Calculated properties

* FeSiO3 [P-1]: r2SCAN+U atomic volume 9 Å³/atom; vs measured: FeSiO3 (Pbca): volume = 10.94 Å³/atom (diffraction)
* MnFeCo2 [Fm-3m], transition: Curie: r2SCAN linear response MFA Curie temperature from linear-response Jij 2263 K, paramagnetic Curie temperature θp from linear-response theory 1954 K, magnon bandwidth from linear-response theory 1099 meV, linear-response spin-wave stiffness constant 568 meV Å²
* Mn3O(CN2)2 [P-3m1]: DFT-r2SCAN formation energy per atom -0.6 eV per atom
* BaSbAs [Cmmm]: r2SCAN+rVV10 volumetric mass density 5.83 g/cm^3, cohesive energy 3.63 eV per atom, electronic DOS g(EF) 0.344 per eV per atom
* Tl2Co3Se4 [Ibam]: DFT-r2SCAN formation energy per atom -0.3 eV per atom
* CsBa2Ta3O8S2 [P4/mmm]: DFT-PBE atomic volume 18 Å³/atom
* Mn2CuH5 [Imm2]: DFT-r2SCAN largest local moment 2.55 μB, saturation magnetisation μ_0M_s 1.29 T, absolute spin polarisation at the Fermi level 81 %, FM stabilisation energy against the most favourable competing order 24 meV per magnetic atom
* half-Heusler LiAlSi: DFT-HSE06 computed band-gap energy 0.5 eV
* K2MnV2O7 [P-42_1m], double counting: following, kelvin: 600: PBEsol+DMFT at 600 K proportion of states on the magnetic ions at that gap's poorer edge 0.0 %
* CdVF4 [P2_1/c], start: HSE06: spin-polarised G0W0 from HSE06 (with PBE+U's spin-orbit coupling added) QP band gap Eg (G0W0/HSE06, with SOC) 3.35 eV, conduction band edge spin splitting (HSE06+G0W0 with SOC) 0.09 eV, HSE06+G0W0+SOC energy of the lowest empty d level relative to the conduction band minimum 4.01 eV
* MnTiO4 [Pmmm]: r2SCAN+U net magnetic moment μ 0.0 μB per atom
* Ra2ScNbO6 [R-3m]: DFT-r2SCAN volumetric mass density 7.41 g/cm^3, energy relative to the most stable decomposition products 62 meV per atom, cohesive energy 6.31 eV per atom